Calculated properties

| Formula | Symmetry | Case | Theory | Remark | Result | experiment |
|---|---|---|---|---|---|---|
| Ta | Im-3m | - | DFT (PBE) | - | mean density of states in a window of roughly ±0.2 eV centred on E$_F$ 1.351 states/eV per atom; average Fermi velocity 5.874 10⁵ m/s | - |
| MnCo$_2$Fe$_3$ | P4/mmm | - | DFT-LDA | - | total magnetic moment per atom 2.0 μB/atom | - |
| Ge$_2$N$_2$O | Cmc2$_1$ | (001) plane strained biaxially by +1.5%, remaining dimensions unchanged | DFT (PBE) | doubtful | hole conductivity effective mass (directional harmonic mean) 1.630 m0 | - |
| WO3 | P-421m | - | DFT-LDA | - | calculated minimum direct band gap 0.958 eV | WO3 (P21/c): smallest direct gap 3.5 eV (direct optical gap, photoelectrochemical) |
| SnIn | P6$_3$/mmc | +1% equibiaxial strain in (11$\bar{2}$0) | MACE-MPA-0 (machine-learned potential) | - | strain energy E$_s$ 0.238 meV per atom; average in-plane stress (tensile positive) 0.111 GPa | - |
| MoNb$_2$Zr$_2$C$_5$ | R$\bar{3}$m | - | PET-OMat-S (machine-learned potential) | - | ΔH$_f$ -0.6 eV atom⁻¹ | - |
| Ga$_8$ScK | C2/m | - | PET-OMat-S (machine-learned potential) | - | ΔH$_f$ -0.2 eV atom⁻¹ | - |
| AlBN2 | P-6m2 | - | rVV10 | - | electron effective mass m* 0.84 m0 | - |
| PtNi | P-3m1 | - | r2SCAN meta-GGA | - | mean density of states in a window of roughly ±0.2 eV centred on E$_F$ 1.041 states/eV per atom; average Fermi velocity 3.470 10⁵ m/s; spin polarization near E$_F$ -64.06 %; largest single-site spin moment (m$_{max}$) 0.965 Bohr magnetons | Ni0.5Pt0.5 (alloy, Fm-3m): ordered moment 0.28 μB (for Ni, magnetic diffuse neutron scattering) |
| TaNbO$_4$ | Pmn2$_1$ | - | PET-MAD-S 1.6 (machine-learned potential) | - | cell volume per atom 12 Å³ per atom | - |
| HfGeN$_2$ | C2/m | - | r2SCAN meta-GGA | - | mass per unit volume 8.700 g/cm³; nearest-neighbor distance averaged over all atoms 2.009 Å; a-axis length 10.86 Å; b lattice parameter 3.194 Å; cell parameter along the c axis 6.714 Å; β angle of the conventional unit cell 113.7 deg | - |
| Ag$_4$In$_2$Cl$_5$Br | P3m1 | +1% equibiaxial strain in (10$\bar{1}$0) | DFT (PBE) | - | cell volume per atom 33 Å³ per atom | - |
| Co$_6$Sr$_4$SeO$_{16}$ | Fmm2 | - | PBE+U | - | total magnetic moment per atom 0.0 μB/atom | - |
| cubic magnesium germanide | - | - | DFT (PBEsol) | - | bulk modulus B 53 GPa | bulk modulus 54.6 GPa (Voigt average from measured stiffnesses) |
| Nb$_2$CaPbO$_6$ | P4/mmm | - | DFT (PBEsol) | - | cell volume per atom 13 Å³ per atom | - |
| PbGaTi$_6$ | Pm$\bar{3}$ | - | revPBE | doubtful: it includes the strain energy of another functional's geometry | ΔH$_f$ -0.1 eV atom⁻¹ | - |
| InScN$_2$ | R$\bar{3}$m | pressure: 8 GPa | DFT (PBEsol) | - | cell volume per atom 11 Å³ per atom | - |
| Ni$_2$MnNa$_3$O$_6$ | C2/m | - | PBE+U | - | largest single-site spin moment (m$_{max}$) 3.130 Bohr magnetons | - |
| NbTaP$_2$ | Pmm2 | - | DFT-LDA | doubtful | average Fermi velocity 3.354 10⁵ m/s | - |
| monoclinic hafnium dioxide | P2$_1$/c | -1.5% equibiaxial strain in (001) | r2SCAN meta-GGA | - | average in-plane stress (tensile positive) -6.906 GPa | - |
| AlGa$_2$NAs$_2$ | P3m1 | -1.5% equibiaxial strain in (0001) | DFT (PBEsol) | - | calculated electronic band gap 0.0 eV | - |
| K2AuYCl6 | Fm-3m | on the lattice of K2AuSbCl6 | r2SCAN meta-GGA | - | calculated minimum direct band gap 3.081 eV | - |
| thallous fluoride | Fm$\bar{3}$m | - | HSE06@PBE | - | calculated electronic band gap 3.3 eV | - |
| Y3Sc2N5 | R-3m | - | DFT (PBE) | - | mass per unit volume 5.269 g/cm³; nearest-neighbor distance averaged over all atoms 2.361 Å; a-axis length 3.364 Å; avg. NN distance at the Y site (6 neighbors) 2.413 Å | - |
| In$_3$BiO$_6$ | R3 | +1% equibiaxial strain in (11$\bar{2}$0) | MACE-MPA-0 (machine-learned potential) | - | cell volume per atom 14 Å³ per atom | - |
| bismuth antimonide | Fm$\bar{3}$m | - | TPSS | - | cell volume per atom 32 Å³ per atom | - |
| Ag2CuSn | P3m1 | at 5 GPa | WC | - | calculated electronic band gap 0.0 eV | - |
| SbGaAl$_2$N$_4$ | P3m1 | - | DFT-LDA | - | mean density of states in a window of roughly ±0.2 eV centred on E$_F$ 0.417 states/eV per atom | - |
| MoZrHf$_2$N$_4$ | P4mm | pressure: 6 GPa | MS2 | - | mean density of states in a window of roughly ±0.2 eV centred on E$_F$ 0.417 states/eV per atom | - |
| CsCuO | Cmcm | - | DFT (PBEsol) | - | a-axis length 5.887 Å; b lattice parameter 10.35 Å; cell parameter along the c axis 4.956 Å; mass per unit volume 4.675 g/cm³; nearest-neighbor distance averaged over all atoms 2.213 Å | a = 5.899, b = 10.238, c = 5.086 Å (diffraction, on the paper's own axes) |
| CoAg2Cu2 | R3m | +0.5% biaxial strain in the (0001) plane | EAM (force field) | - | strain energy E$_s$ 0.455 meV per atom; average in-plane stress (tensile positive) 1.017 GPa | - |
| Pb$_4$Au | Ccce | +1.8% shear deformation between [100] and [001] | r2SCAN meta-GGA | - | mean density of states in a window of roughly ±0.2 eV centred on E$_F$ 0.475 states/eV per atom | - |